Simulation summary

C15 ZrV2 (Fd-3m); revPBE; net magnetization 0.00 μB per atom
CeRhAs (cerium rhodium arsenide) (Pnma); OFR2; compression modulus 114 GPa [measured: bulk modulus 70 GPa (250 K, synchrotron powder XRD in a diamond anvil cell to 2.5 GPa)]
Li3N (P6/mmm); PBE0; V/N 10.8 Å^3/atom [measured: volume 11.36 Å³/atom (diffraction)]
gamma TiAl; AM05; ΔEf -0.40 eV atom⁻¹ [measured: formation enthalpy -72.7 kJ/mol]
orthorhombic SrH2; HSE06+D3; ΔEf -0.69 eV atom⁻¹ [measured: formation enthalpy -179.9 kJ/mol (298 K)]
RuO2 (Pa-3); BLYP; a-axis lattice constant 4.937 Å [measured: a = 4.859 Å (time-of-flight neutron powder diffraction)]
Fe2CoGa (F-43m); AM05; net magnetization 1.25 μB per atom [measured: Fe2CoGa (L2_1, Fm-3m): saturation moment per atom 1.27 μB]
rocksalt NbC; revPBE; a-axis lattice constant 4.499 Å [measured: a = 4.468 Å (powder, X-ray Rietveld refinement)]
K3Cu3Th2S7 (Cmcm); r²SCAN-L; V/N 23.5 Å^3/atom [measured: K3Cu3Th2S7 (Pbcn): volume 23.32 Å³/atom (273 K, diffraction)]
tetragonal Na3PS4 (P-421c); revPBE+D3; ΔEf -1.01 eV atom⁻¹
LiV3O8 (lithium vanadium oxide) (P21/m); revPBE+D3 (remark: the highest polar mode's); TO phonon frequency at Γ 1023 1/cm
CaSnSiO5 (C2/c); B3LYP; a-axis lattice constant 6.793 Å; unit-cell parameter b 8.943 Å; cell parameter along the c axis 7.261 Å; lattice angle β 113.89 ° [measured: a = 6.668 Å (X-ray diffraction, on the paper's own axes)]
half-Heusler ErPdBi; vdW-DF3-opt2; shear modulus of a randomly oriented polycrystal 39.6 GPa; Young's modulus of a randomly oriented polycrystal 103 GPa; Poisson's ratio (polycrystalline average) 0.305; elastic stiffness c11 137 GPa; elastic stiffness c12 63.6 GPa; elastic stiffness c13 63.6 GPa [measured: Young's modulus 110 GPa (half-Heusler, polycrystal, spark plasma sintered, PEM)]
HgIn2S4 (Fd-3m); HSE06; V/N 23.3 Å^3/atom [measured: volume 22.57 Å³/atom (diffraction)]
Gd4GaSbS9 (Aea2), at the r²SCAN equilibrium geometry; HSE06; calculated Eg^dir 3.18 eV [measured: band gap 2.41 eV (orthorhombic)]
cubic VO, structure from r2SCAN with a Hubbard U correction; PBE0; calculated Eg 3.93 eV